Computed values

Calculations on Y₂RuO₆ (P2₁2₁2₁, #19) with DFT-r2SCAN yield a maximum atomic magnetic moment μ_max of 1.03 μB, a μ_0M_s of 0.20 T and an energy gain of the FM state over the most stable alternative spin configuration of 4 meV per magnetic atom.
Calculations on Ni₂Au₂Se₅ (P2₁/m, #11) with r²SCAN+rVV10 (remark: the magnetic order is undecided) yield a maximum atomic magnetic moment μ_max of 0.68 μB, a μ_0M_s of 0.02 T and a Fermi-level spin polarization magnitude of 38 %.
With DFT-HSE06, we obtain for bilayer Ruddlesden–Popper La327 (Cmcm, #63) (remark: the magnetic order is undecided) a maximum atomic magnetic moment μ_max of 1.63 μB and a μ_0M_s of 0.00 T. Experiment gives La3Ni2O7 (Cmcm) an ordered moment of 0.66 μB (powder, for Ni, 4 K, muon spin rotation).
Calculations on TiVO₄ (C222₁, #20) with r²SCAN+U yield a maximum atomic magnetic moment μ_max of 0.81 μB, a μ_0M_s of 0.17 T and an energy gain of the FM state over the most stable alternative spin configuration of 1 meV per magnetic atom.
With DFT-r2SCAN, we obtain for TaVFe2SnSb (P-4m2) a maximum atomic magnetic moment μ_max of 1.80 μB, a μ_0M_s of 0.11 T and a Fermi-level spin polarization magnitude of 100 %.
Calculations on FeGa (P4/mmm, #123) with DFT-r2SCAN yield a maximum atomic magnetic moment μ_max of 2.60 μB, a μ_0M_s of 0.00 T, a Fermi-level spin polarization magnitude of 0.00 % and an energy gain of the FM state over the most stable alternative spin configuration of -158.4 meV per magnetic atom.
With r²SCAN+U, we obtain for Ti₅O₈ (Cmcm, #63) a maximum atomic magnetic moment μ_max of 0.64 μB, a μ_0M_s of 0.00 T and an energy gain of the FM state over the most stable alternative spin configuration of -32 meV per magnetic atom.
With DFT-r2SCAN, we obtain for V₅O₁₂ (I4̄, #82) (remark: the magnetic order is undecided) a maximum atomic magnetic moment μ_max of 0.21 μB, a μ_0M_s of 0.06 T, a Fermi-level spin polarization magnitude of 94 % and an energy gain of the FM state over the most stable alternative spin configuration of -1 meV per magnetic atom.
With DFT-HSE06, we obtain for lithium cobalt phosphate (Cc, #9) a maximum atomic magnetic moment μ_max of 2.55 μB, a μ_0M_s of 0.00 T and an energy gain of the FM state over the most stable alternative spin configuration of -1 meV per magnetic atom. In experiments on LiCoPO4 (Pnma), the ordered moment is 3.54 μB (for Co, at a low temperature, by neutron diffraction, on a single crystal). In experiments on LiCoPO4 (olivine, orthorhombic, Pnma), the saturation moment per atom is 0.5143 μB (along b, pulsed-field magnetization).
With DFT-r2SCAN, we obtain for Ca₃Fe₂Cu₂As₄ (Pm, #6) a maximum atomic magnetic moment μ_max of 2.92 μB, a μ_0M_s of 0.00 T, a Fermi-level spin polarization magnitude of 0.00 % and an energy gain of the FM state over the most stable alternative spin configuration of -81 meV per magnetic atom.
Calculations on CoTi₂WN₅ (C2/m, #12) with DFT-r2SCAN (remark: the magnetic order is undecided) yield a maximum atomic magnetic moment μ_max of 1.94 μB, a μ_0M_s of 0.08 T, a Fermi-level spin polarization magnitude of 41 % and an energy gain of the FM state over the most stable alternative spin configuration of -16 meV per magnetic atom.
With r²SCAN+U, we obtain for CaPbCu₂F₈ (P4/mcc, #124) (remark: the magnetic order is undecided) a maximum atomic magnetic moment μ_max of 0.79 μB, a μ_0M_s of 0.00 T and an energy gain of the FM state over the most stable alternative spin configuration of -1 meV per magnetic atom.
With r²SCAN+rVV10, we obtain for Cu2NiWS5 (P3) (remark: the magnetic order is undecided) a maximum atomic magnetic moment μ_max of 0.73 μB, a μ_0M_s of 0.04 T, a Fermi-level spin polarization magnitude of 58 % and an energy gain of the FM state over the most stable alternative spin configuration of 0.0 meV per magnetic atom.
With DFT-r2SCAN, we obtain for LaAuRuO4 (Pmc21) a maximum atomic magnetic moment μ_max of 1.36 μB, a μ_0M_s of 0.00 T, a Fermi-level spin polarization magnitude of 0.00 % and an energy gain of the FM state over the most stable alternative spin configuration of -80 meV per magnetic atom.
Calculations on La₂CoSb₃ (P4mm, #99) with r²SCAN+rVV10 (remark: the magnetic order is undecided) yield a maximum atomic magnetic moment μ_max of 1.46 μB, a μ_0M_s of 0.10 T, a Fermi-level spin polarization magnitude of 22 % and an energy gain of the FM state over the most stable alternative spin configuration of 0.0 meV per magnetic atom.
Calculations on PdRu2O4 (P21/c) with DFT-r2SCAN yield a maximum atomic magnetic moment μ_max of 0.95 μB, a μ_0M_s of 0.00 T, a Fermi-level spin polarization magnitude of 0.00 % and an energy gain of the FM state over the most stable alternative spin configuration of -46 meV per magnetic atom.